First-principles data

L21 MnFe₂Si; PBEsol+DMFT; calculated band gap: 0.0 eV
L12 TaRh3 (space group Pm-3m); HISS; calculated band gap: 0.0 eV
cubic V₃Si; HSE06; calculated band gap: 0.0 eV [lab value: band gap 0 eV (a metal, no gap)]
alpha-VIr (space group Cmmm); HSE06; calculated band gap: 0.0 eV
Pb₂CdSnSe₂S₂ (space group #10), superlattice with a 2 + 2 repeat; r2SCAN; calculated band gap: 0.0 eV
AgAu (space group P4/nmm), 4 + 4 superlattice; r2SCAN; calculated band gap: 0.0 eV
Ta₄ReWMnCr (space group #6), superlattice with a 2 + 2 repeat; HISS+SOC; calculated band gap: 0.0 eV
WNiRh (space group C2/m), 2 + 2 superlattice; r2SCAN; calculated band gap: 0.0 eV